DFT results

Q: What does HSE06 hybrid DFT give for Hg2 Np1 O4 [C2/c, No. 15]?
A: The computed bandgap energy is 3.4 eV.

Task: estimate the HSE06 hybrid DFT result for Ba1 Ga3 La1 O7 [Cmm2, No. 35].
Answer: computed bandgap energy 5.1 eV

Q: What does HSE06 hybrid DFT give for Ag2MgGeO4 [Pc]?
A: The computed bandgap energy is 2.2 eV.

Task: estimate the r2SCANh result for Ga36PN35 [P3m1].
Answer: computed bandgap energy 2.7 eV

Task: estimate the r2SCAN meta-GGA result for Dy5 Mo2 O12 [C2/m, No. 12] (remark: 4f levels left out).
Answer: computed bandgap energy 0.4 eV

Task: estimate the HSE06 hybrid DFT result for Cs1 Hg1 Pr1 Te3 [Cmcm, No. 63] (remark: 4f levels left out).
Answer: computed bandgap energy 1.7 eV

Q: What does HSE06 hybrid DFT give for Ag2 Al1 B1 O4 [I-4, No. 82]?
A: The computed bandgap energy is 2.5 eV.

Q: What does HSE06 hybrid DFT give for P4 V1 [C2/c, No. 15]?
A: The computed bandgap energy is 1.0 eV.

Q: What does HSE06 hybrid DFT give for Ba2 Bi1 Ho1 O6 [Fm-3m, No. 225] (remark: 4f levels left out)?
A: The computed bandgap energy is 3.7 eV.

Task: estimate the DFT (PBEsol) result for Mo3C2 [R-3c].
Answer: computed bandgap energy 0.0 eV
As measured, Mo3C2 (phase not stated) has a band gap of 0 eV (metallic, no gap).

Task: estimate the HSE06 hybrid DFT result for Ca1 F4 Hg1 [P4/mmm, No. 123].
Answer: computed bandgap energy 4.5 eV

Task: estimate the r2SCAN+rVV10 result for Hg8Cd3PtTe8S4 [Cm] (no spin).
Answer: computed bandgap energy 0.0 eV

Task: estimate the HSE06 hybrid DFT result for Mg3N2 [P-3m1].
Answer: computed bandgap energy 2.8 eV
In experiments on Mg3N2 (Ia-3), the band gap is 2.8 eV.

Task: estimate the HSE06 hybrid DFT result for monoclinic PbSeO₄.
Answer: computed bandgap energy 5.0 eV
Experiment gives it a band gap of 4.3 eV (powder, diffuse reflectance).

Q: What does an optimally tuned hybrid give for CaSc2O4 [Pnma]?
A: The computed bandgap energy is 6.0 eV.

Q: What does HSE06 hybrid DFT give for O12 Pb4 Ti1 Zr3 [Pm, No. 6]?
A: The computed bandgap energy is 3.9 eV.

Task: estimate the HSEsol result for Rb24SrCd7I40 [I-4m2].
Answer: computed bandgap energy 3.6 eV

Q: What does G0W0 with spin-orbit coupling give for As3 Ga2 In1 [Cc, No. 9]?
A: The computed bandgap energy is 0.9 eV.

Task: estimate the HSE06 hybrid DFT result for Ga1 Sb1 [I4/mmm, No. 139].
Answer: computed bandgap energy 0.0 eV
Measurements on Ga1 Sb1 (zincblende, F-43m) find a band gap of 0.75 eV (300 K).

Q: What does HSE06 hybrid DFT give for KGd(CO3)2 [C2/c]?
A: The computed bandgap energy is 6.2 eV.

Q: What does G0W0 with spin-orbit coupling give for Sb3 Se6 Y1 [P2₁/m, No. 11]?
A: The computed bandgap energy is 1.1 eV.

Q: What does DFT (PBEsol) give for Ir1 Zr2 [I4/mcm, No. 140]?
A: The computed bandgap energy is 0.0 eV.
Experimentally, it has a band gap of 0 eV (a metal, no gap).

Task: estimate the HSE06 hybrid DFT result for Ga3 O7 V1 [R3m, No. 160].
Answer: computed bandgap energy 5.2 eV

Task: estimate the HSE06+D3 result for Cd1 P1 Sb1 [I2₁2₁2₁, No. 24].
Answer: computed bandgap energy 0.5 eV

Q: What does DD-RSH-CAM with spin-orbit coupling give for La2Ga4O9 [Pbam]?
A: The computed bandgap energy is 5.9 eV.

Task: estimate the HSE06 hybrid DFT result for Al2 Cr3 Cu1 S8 [R3m, No. 160].
Answer: computed bandgap energy 2.1 eV

Task: estimate the HSE06 hybrid DFT result for K₂Mn₂C₁₂O₁₂·2H₂O [P2₁/c, No. 14].
Answer: computed bandgap energy 3.6 eV

Task: estimate the an optimally tuned hybrid with spin-orbit coupling result for As1 In1 S4 [I-4, No. 82].
Answer: computed bandgap energy 3.4 eV

Q: What does r2SCAN meta-GGA give for Au2AlBO4 [I-4]?
A: The computed bandgap energy is 0.0 eV.

Q: What does HSE06 hybrid DFT give for O1 Sc2 Zn1 [R-3m, No. 166]?
A: The computed bandgap energy is 0.0 eV.

Q: What does HSE06 hybrid DFT give for Ge1 K2 Te4 [P2₁/c, No. 14]?
A: The computed bandgap energy is 1.7 eV.

Task: estimate the an optimally tuned hybrid with spin-orbit coupling result for Ge2SeS [P21/m].
Answer: computed bandgap energy 1.6 eV
When Ge2SeS (alloy, Pnma) is measured, the band gap is 1.28 eV (optical absorption).